First-principles data

According to MS-PBEl, the In<sub>3</sub>NAsSb(010) surface (Cm, No. 8) (8.2 Å thick) (remark: doubtful: it includes the strain energy of another functional's geometry) has a surface energy per unit area of 0.3 J m⁻². At the DFT-HSE06 level, InGaAl4N2P4 (Cm, No. 8) shows a volumetric mass density of 3.523 g/cm³, an average nearest-neighbor distance of 2.080 angstrom, a length of lattice vector a of 6.339 angstrom, a b-axis length of 11.00 angstrom, a unit-cell parameter c of 6.334 angstrom and a lattice angle β of the conventional cell of 108.5 °. According to DFT-r2SCAN, a neutral U monovacancy (V<sub>U</sub>) in Cs<sub>2</sub>UO<sub>4</sub> (Cmmm, No. 65) (28-atom host supercell) has a calculated energy gap between occupied and unoccupied states of 0.000 eV. According to DD-r2SCANH, a neutral Cu interstitial (Cu<sub>i</sub>) in CaMg<sub>2</sub>S<sub>3</sub> (P-3m1, No. 164) (24-atom host supercell) (remark: doubtful) has a calculated max. energy gap near E<sub>F</sub> of 3.692 eV, a net μ<sub>spin</sub> per cell of 0.500 μ_B and a maximum atom-resolved spin moment of 0.042 μ_B. At the DFT (LDA) level, the K<sub>2</sub>Sn<sub>3</sub>Te<sub>5</sub>(100) surface (C2/m, No. 12) (6.8 Å thick) shows a calculated minimum vertical band gap of 0.323 eV. At the r2SCAN+rVV10 level, the clinopyroxene NaFeGe<sub>2</sub>O<sub>6</sub>(001) surface (7.9 Å thick) (remark: not the ground state) shows an E<sub>vac</sub> − E<sub>CBM</sub> of 6.4 eV. At the DFT-r2SCAN level, the Pd<sub>7</sub>GaAs<sub>2</sub>(100) surface (I4/mmm, No. 139) (3.9 Å thick) shows a surface energy per unit area of 1.2 J m⁻². At the BEEF-vdW level, La4H8BrCl3 (Pm) (remark: doubtful) shows a CBM effective mass of 4.72 m₀. At the mBEEF level, Be-site Ni (Ni<sub>Be</sub>) in wurtzite BeO (1 of 36 replaced) (remark: doubtful: the run may have ended in a false, metastable or unconverged electronic or spin state) shows a calculated max. energy gap near E<sub>F</sub> of 4.042 eV and a calculated energy gap between occupied and unoccupied states of 0.000 eV. Experiment gives undoped BeO (wurtzite, P63mc) a band gap of 10.5 eV (approximate value). At the optPBE-vdW level, a neutral Ba monovacancy (V<sub>Ba</sub>) in Ba<sub>2</sub>CuWO<sub>6</sub> (I4/mmm, No. 139) (30-atom host supercell) (remark: doubtful: the moment doesn't fit the electron count, so bands are partly filled on this k-mesh) shows a net μ<sub>spin</sub> per cell of 3.114 μ_B and a maximum atom-resolved spin moment of 0.645 μ_B. At the HSE06+D3 level, In<sub>2</sub>Ga<sub>2</sub>S<sub>3</sub>Se (Cm, No. 8) shows a volume of 25 A^3/atom. At the TASK level, MoSSe (Pnnm, No. 58) shows a calculated max. energy gap near E<sub>F</sub> of 1.183 eV and a calculated energy gap between occupied and unoccupied states of 1.183 eV. In the lab, MoSSe (P3m1) shows a band gap of 1.96 eV (film, 1 layer, 13 K, scanning tunnelling spectroscopy). At the DFT-PBEsol level, the VIrAl<sub>2</sub>(110) surface (Fm-3m, No. 225) (8.5 Å thick) shows a surface energy per unit area of 2.1 J m⁻². At the HLE17 level, Al-site Ge (Ge<sub>Al</sub>) in L21 Co<sub>2</sub>FeAl (1 of 8 replaced) shows a net μ<sub>spin</sub> per cell of 41 μ_B and a maximum atom-resolved spin moment of 2.914 μ_B. At the TASK level, the Sc<sub>5</sub>Ga<sub>2</sub>N<sub>7</sub>(001) surface (C2/m, No. 12) (13.7 Å thick) shows an E<sub>vac</sub> − E<sub>CBM</sub> of 1.4 eV. At the DFT-HSE06 level, BiSb<sub>7</sub>O<sub>14</sub> (P1, No. 1) shows an E<sub>onset</sub> (α = 10 μm⁻¹) of 4.078 eV, a R(589 nm) of 14.50 %, a refractive index n (λ = 589 nm) of 2.230, an absorption index k at 589 nm of 0.000, a refractive index n (λ = 193 nm) of 2.379 and an absorption index k at 193 nm of 1.174. According to DFT-r2SCAN, a neutral Hg monovacancy (V<sub>Hg</sub>) (next to 2 S and 2 Se) in Hg<sub>3</sub>S<sub>2</sub>Se (Cm, No. 8) (36-atom host supercell) has an average nearest-neighbor outward relaxation at the defect site of -0.205 angstrom and a largest displacement of a host atom of 0.288 angstrom. According to DFT-PBEsol, CePt<sub>3</sub>B (Pm-3m, No. 221) has a volume of 16 A^3/atom. At the DFT-PBEsol level, Mg<sub>2</sub>SnZnO<sub>4</sub> (Pm, No. 6) shows a K<sub>0</sub> of 91 GPa. According to DFT-r2SCAN, O-site N (N<sub>O</sub>) (4-fold site) in HgWO<sub>4</sub> (C2/c, No. 15) (1 of 16 replaced) has a substitution energy of 4.3 eV. At the DFT-r2SCAN level, the ScMo<sub>5</sub>(100) surface (C2/m, No. 12) (14.3 Å thick) shows a density of states within about 0.2 eV of the Fermi energy of 0.847 states/eV per atom. According to DFT-PBEsol, Hf substituting for Zr (next to 4 Co and 3 Ni) in Zr4CoNi3 (Pmm2) (1 in 16) has a substitution energy of -0.1 eV. According to WC, P substituting for Te (site 1 of 4) in Ge4STe3 (Cm) (1 in 12) (remark: doubtful: it includes the strain energy of another functional's geometry) has a substitution energy of 0.7 eV. At the MACE-MPA-0 (machine-learned potential) level, In-site Bi (Bi<sub>In</sub>) (11-fold site) in Ni<sub>2</sub>In<sub>3</sub> (P-3m1, No. 164) (1 of 18 replaced) shows a substitution energy of 0.7 eV.